First-principles data

| crystal | space group | case | experiment | functional | result |
|---|---|---|---|---|---|
| CoFe₉PdPt | Pm, No. 6 | - | - | EAM (force field) | polycrystalline shear modulus in the Voigt-Reuss-Hill approximation 79.48 GPa; E_Hill 210.2 GPa; Hill-averaged Poisson ratio 0.322; polycrystalline longitudinal sound velocity 5.465 km/s; polycrystalline transverse sound velocity 2.800 km/s; elastic-constant Debye temperature T_D 410.4 K |
| ordered K₀.₅Na₀.₅GaO₂ | P1̄, No. 2 | - | - | SevenNet-0 (machine-learned potential) | polycrystalline shear modulus in the Voigt-Reuss-Hill approximation 48.71 GPa; E_Hill 127.8 GPa; max. Γ phonon freq. (computed cell) 541.9 1/cm; energy relative to the ordered C2/m structure 2.323 meV atom⁻¹; Hill-averaged Poisson ratio 0.312; polycrystalline longitudinal sound velocity 6.192 km/s |
| zincblende GaP | F4̄3m, No. 216 | - | shear modulus 55.3 GPa (isotropic average of measured elastic constants), Young's modulus 140 GPa, C11 141.2 GPa (single crystal, 300 K), C12 62.1 GPa (298 K), C44 70 GPa | PBE | polycrystalline shear modulus in the Voigt-Reuss-Hill approximation 51.23 GPa; E_Hill 125.2 GPa; elastic stiffness constant C11 123.5 GPa; elastic stiffness constant C12 50.95 GPa; elastic stiffness constant C44 64.53 GPa |
| BaSrZrSnO6 | Pmmm | - | - | rigid-ion Morse (force field) | polycrystalline shear modulus in the Voigt-Reuss-Hill approximation 95.18 GPa; E_Hill 239.8 GPa |
| chalcopyrite P₂SiZn | I4̄2d, No. 122 | - | - | CHGNet 0.3.0 (machine-learned potential) | polycrystalline shear modulus in the Voigt-Reuss-Hill approximation 15.23 GPa; E_Hill 41.77 GPa; elastic stiffness constant C11 67.83 GPa; elastic stiffness constant C12 50.42 GPa; elastic stiffness constant C13 46.45 GPa; elastic stiffness constant C33 66.19 GPa |
| PdPt₂RuSi₄ | Pm, No. 6 | - | - | PET-OMat-S (machine-learned potential) | polycrystalline shear modulus in the Voigt-Reuss-Hill approximation 75.32 GPa; E_Hill 197.8 GPa |
| HfMg₄O₈Si | C2/m, No. 12 | - | - | PBE | polycrystalline shear modulus in the Voigt-Reuss-Hill approximation 76.18 GPa; E_Hill 194.6 GPa; Hill-averaged Poisson ratio 0.278; polycrystalline longitudinal sound velocity 7.274 km/s; polycrystalline transverse sound velocity 4.037 km/s; elastic-constant Debye temperature T_D 602.7 K |
| α-GeTe | - | - | shear modulus 20 GPa (resonant ultrasound spectroscopy at room temperature), Young's modulus 58.5 GPa (rhombohedral, ceramic, 300 K, derived from ultrasonic sound velocities) | LDA | polycrystalline shear modulus in the Voigt-Reuss-Hill approximation 36.86 GPa; E_Hill 88.25 GPa; elastic stiffness constant C11 114.9 GPa; elastic stiffness constant C12 19.87 GPa; elastic stiffness constant C13 28.75 GPa |
| BiKO₆Sn₂ | Fm3̄m, No. 225 | - | - | PBE | polycrystalline shear modulus in the Voigt-Reuss-Hill approximation 79.96 GPa; E_Hill 202.8 GPa; elastic stiffness constant C11 269.1 GPa; elastic stiffness constant C12 83.83 GPa; elastic stiffness constant C44 72.46 GPa |
| MnNiP₂ | P3̄m1, No. 164 | - | - | PET-OMat-S (machine-learned potential) | polycrystalline shear modulus in the Voigt-Reuss-Hill approximation 75.54 GPa; E_Hill 193.7 GPa; elastic stiffness constant C11 244.5 GPa; elastic stiffness constant C12 170.3 GPa; elastic stiffness constant C13 53.34 GPa; elastic stiffness constant C33 294.5 GPa |
| zincblende AlAs | - | - | shear modulus 42.4 GPa, Young's modulus 116 GPa, C11 120.5 GPa (cubic, 298 K), C12 57.2 GPa (zinc blende, 300 K), C44 59.9 GPa (zinc blende, 77 K) | PBEsol | polycrystalline shear modulus in the Voigt-Reuss-Hill approximation 39.80 GPa; E_Hill 100.8 GPa; elastic stiffness constant C11 107.7 GPa; elastic stiffness constant C12 54.08 GPa; elastic stiffness constant C44 51.87 GPa |
| Mg₃O₇Zn₄ | R3m, No. 160 | R3m ordering, 29% unlike pairs | - | MACE-MPA-0 (machine-learned potential) | polycrystalline shear modulus in the Voigt-Reuss-Hill approximation 44.96 GPa; E_Hill 120.3 GPa; elastic stiffness constant C11 203.1 GPa; elastic stiffness constant C12 92.92 GPa; elastic stiffness constant C13 76.41 GPa; elastic stiffness constant C33 215.8 GPa |